Calculated properties

compound & symmetry & theory & remark & result & lab value \\
\hline
C15 HfZn$_{2}$ & Fd$\bar{3}$m & vdW-DF-cx & - & cell parameter a 7.242 angstrom & a = 7.32 Å (diffraction) \\
orthorhombic lithium copper vanadate & Imma & RPBE & it relaxed far from the starting structure & static dielectric constant κ 10.0 & static permittivity = 7.4 (single crystal, along a, 2 K, linear background of quasi-static polarisation loops) \\
tetragonal TlInSe2 & I4/mcm & DFT (r2SCAN) & - & shear modulus (isotropic average) 14.0 GPa; Young's modulus (isotropic average) 36.1 GPa; Poisson's ratio of a randomly oriented polycrystal 0.285; elastic modulus C$_{11}$ 42.9 GPa; elastic modulus C$_{12}$ 16.9 GPa; elastic modulus C$_{13}$ 15.0 GPa & C11 = 42.11 GPa (single crystal, ultrasonic pulse-echo overlap), C12 = 12.59 GPa (single crystal, ultrasonic pulse-echo overlap), C13 = 8.93 GPa (single crystal, ultrasonic pulse-echo overlap) \\
cubic calcium zirconium oxide & Pm$\bar{3}$m & vdW-DF-cx & - & cell volume per atom 13.8 A^3/atom & volume = 12.99 Å³/atom (diffraction) \\